First-principles data

| formula | space group | functional | V/N [A^3/atom] | experiment |
|---|---|---|---|---|
| fcc Ir | Fm-3m, #225 | r2SCAN+rVV10 | 14.2 | volume 14.15 Å³/atom (diffraction) |